DFT results

compound  symmetry  system  theory  remark  result  experiment
stannite-type copper zinc tin sulfide  -  under uniaxial strain of -1.5% in the [100] direction  DFT (r2SCAN)  without LO-TO splitting  ω_max(Γ) 351 cm^-1  unstrained Cu2ZnSnS4 (I-4): highest zone-centre phonon 352 cm⁻¹ (single crystal, polarised Raman scattering)
Sn2HfS2Se4  P3m1  -  TASK  -  hole eff. mass (directional harmonic avg.) 0.342 m_0  -
Rb2CuAuC4  Pmmm  -  PET-OMat-S (machine-learned potential)  -  average volume per atom 26.9 A^3/atom  -
Ag2MgGeS4  I-42m  -  SCAN  -  hole eff. mass (directional harmonic avg.) 0.496 m_0  -